We ran DFT-r2SCAN on a neutral In-site vacancy (V_In) in In2HfS3 in P21/m and found that its change of the net moment by a vacancy is 0.00 μB.
When Li2W2O7 (P-1) is measured, the optical gap is 4.03 eV (powder, absorption onset in UV-Vis diffuse reflectance). When Li2W2O7 in P-1 is calculated with DFT-HSE06, the calculated least direct gap is 5.30 eV, the calculated band gap with spin-orbit coupling is 5.20 eV, the density is 5.98 g/cm³ and the energy above competing phases is 7 meV/atom.
We ran DFT-r2SCAN on HgBeTe2 in I-42d and found that its shear modulus is 25 GPa and its Young's modulus is 64 GPa.
We ran DFT-r2SCAN on a (32-51)-oriented Li12Cd6In surface in R-3 and found that its work function is 3.73 eV.
When WO3 in P21/c is calculated with r²SCAN+U, the magnetic moment is 0.00 μB per atom.
We ran DFT-r2SCAN on ZnTe (remark: no self-trapped carrier was found) and found that its hole self-trapping energy is 0.00 eV.
When a (1 0 -4)-oriented SrMgP2O7 surface in P21/c is calculated with DFT-r2SCAN, the surface energy is 0.84 J/m².
We ran DFT-HSE06 on two-layer pseudowollastonite (CaSiO3) and found that its calculated band gap is 6.55 eV.
When a dilute Nb solute in W2C in Pbcn is calculated with DFT-PBEsol, the heat of solution of Nb is -0.98 eV, the heat of solution of Nb at saturation is -0.11 eV and the change of volume by one atom of Nb is 1.6 Å³.
We ran DFT-r2SCAN on GdCuAl4 in Cmcm and found that its volume is 17.5 Å³ per atom.
Experiment gives Ga2AlN3 (alloy, P63mc) a band gap of 4.09 eV (film, photoluminescence peak). When Ga2AlN3 in Imm2 is calculated with DFT-HSE06, the calculated band gap is 3.79 eV.
Experiment gives Pd2MnGe (Fm-3m) a saturation moment per atom of 0.8 μB. We ran DFT-r2SCAN on L21 Pd2MnGe and found that its largest atomic moment is 4.11 μB, its magnetisation is 0.85 T, its size of the spin polarisation at Fermi level is 6 % and its lead of parallel spins over the best other order is 32 meV per magnetic atom.
When Hf2S in P63/mmc is calculated with r²SCAN+rVV10, the shear modulus is 83 GPa and the Young's modulus is 210 GPa.
When SrCuSn2 in Cmcm is calculated with r²SCAN+rVV10, the shear modulus is 31 GPa and the Young's modulus is 79 GPa.
We ran DFT-r2SCAN on Tm2Mg3Ru in P4/mmm and found that its density is 6.21 g/cm³, its energy above competing phases is -3 meV/atom and its states at Fermi level is 0.41 per eV per atom.
We ran DFT-r2SCAN on Sc6Cu2O in P21/c and found that its formation energy is -0.87 eV per atom.